PBE+U predicts that Sr3V2TlO8 (Aem2) has a lattice parameter along the a axis of 12.93 angstrom, a b of 7.737 angstrom and a c-axis length of 7.833 angstrom.
PBEsol gives Sn3Ge3N8 (R3) an electron effective mass of 0.13 m_e.
PBEsol gives PtSn2S6 (P-3m1) a reciprocal of the direction-averaged inverse hole effective mass of 1.576 m_e.
r2SCAN gives InCu7O4 (P2/m) (biaxially strained by +1.5% in the (100) plane) (remark: doubtful: the gap is so narrow that the bands may be inverted) an electron effective mass of 0.19 m_e.
r2SCAN gives L12 Fe3Pd (Pm-3m) an electronic density of states near the Fermi level (within about 0.2 eV) of 0.957 states/eV per atom, an average Fermi velocity of 3.118 10⁵ m/s, a spin polarization near the Fermi level of -70.05 % and a highest spin magnetic moment among all atomic sites of 3.041 μ_B.
PET-OMAD-S (machine-learned potential) gives In3AlP4 (R3m) a mean atomic volume of 24.1 A^3/atom.
SevenNet-l3i5 (machine-learned potential) gives Pd2GeSi (P21) (remark: doubtful: it relaxed to a cell whose proportions differ from the given one's by over 8%) a frequency of the lowest Γ-point optical mode (negative values denote imaginary frequencies) of 56.63 1/cm.
MACE-MPA-0 (machine-learned potential) predicts that ScZnInO4 (R3m) (under +1.5% shear between [0001] and [11-20]) has an E_strained − E_unstrained of 0.445 meV per atom and a τ_shear of 0.726 GPa.
PET-MAD-S 1.6 (machine-learned potential) gives spinel CdIn2O4 (biaxially strained by +2.4% in the (001) plane) a mean atomic volume of 14.0 A^3/atom. In experiments on unstrained CdIn2O4 (Fd-3m), the volume is 13.75 Å³/atom (diffraction).
r2SCAN gives KAlF4 (I-4m2) an electron effective mass of 0.58 m_e.
PBEsol gives baddeleyite-type TiO2 (P21/c) (biaxially strained by -1% in the (010) plane) a distance from titanium to the furthest atom in its first coordination sphere of 2.151 angstrom and an ε_zz (z normal to the (010) plane) of 0.717 %.
GFN1-xTB (tight binding) predicts that GeBi4Te7 (P-3m1) (biaxially strained by +1% in the (0001) plane) has an E_strained − E_unstrained of 0.903 meV per atom and an avg. in-plane stress (+ = tension) of 0.477 GPa.
PET-OMat-S (machine-learned potential) gives gamma-Y2Si2O7 a mean atomic volume of 13.2 A^3/atom. Experimentally, Y2Si2O7 (C2/m) has a volume of 12.91 Å³/atom (100 K, diffraction).
PET-OMat-S (machine-learned potential) gives W2PtNi (Pmmm) (+0.5% biaxial strain in the (001) plane) (remark: without LO-TO splitting) a highest Γ-point phonon frequency of 213 1/cm.
PBE gives WMoO6 (P4mm) (pressurized to 6 GPa) a frequency of the lowest Γ-point optical mode (negative values denote imaginary frequencies) of -224.6 1/cm.
r2SCAN predicts that HfSiC2 (Cm) (remark: doubtful: it includes the strain energy of another functional's geometry) has a ΔH_f of -0.21 eV atom⁻¹.